1. Pb3ZrTi2O9 (Cm): r²SCAN calculated largest energy gap near the Fermi level 2.459 eV, calculated gap between the highest occupied and lowest unoccupied levels 2.459 eV
2. ZrTiSi₂O₈ (Pm), N_O (site 5 of 6), x_N = 6.25%: PBE0 (remark: doubtful) calculated largest energy gap near the Fermi level 3.820 eV
3. InGa₃P₄ (R3m), S_P (site 1 of 4), x_S = 6.25%: SCAN calculated largest energy gap near the Fermi level 0.889 eV, calculated gap between the highest occupied and lowest unoccupied levels 0.000 eV
4. trigonal GST147: HSE06@PBE calculated largest energy gap near the Fermi level 0.547 eV, calculated gap between the highest occupied and lowest unoccupied levels 0.547 eV [experiment: GeSb4Te7 (amorphous): optical gap 0.5 eV (film, optical transmission)]
5. SnSi₅C₆ (P3m1), N_C (site 6 of 6), x_N = 16.7%: PBE+D3(BJ) (remark: doubtful: the moment doesn't fit the electron count, so bands are partly filled on this k-mesh) calculated largest energy gap near the Fermi level 0.766 eV, calculated gap between the highest occupied and lowest unoccupied levels 0.000 eV
6. HfZrSi₂O₈ (I4̄): GGA-PBE calculated largest energy gap near the Fermi level 4.295 eV, calculated gap between the highest occupied and lowest unoccupied levels 4.295 eV
7. InGa3Al2N6 (Cm), Mn substituting for Al (site 1 of 2), 25% Mn: optB88-vdW (remark: doubtful) calculated largest energy gap near the Fermi level 0.491 eV
8. Mo₂S₃Se (P3̄m1), Vac_Se⁰, periodic cell with 36 atoms: HSE06@PBE calculated largest energy gap near the Fermi level 0.825 eV, calculated gap between the highest occupied and lowest unoccupied levels 0.825 eV [experiment: Mo2S3Se (alloy, P63/mmc): optical gap 1.79 eV (1 layer, photoluminescence)]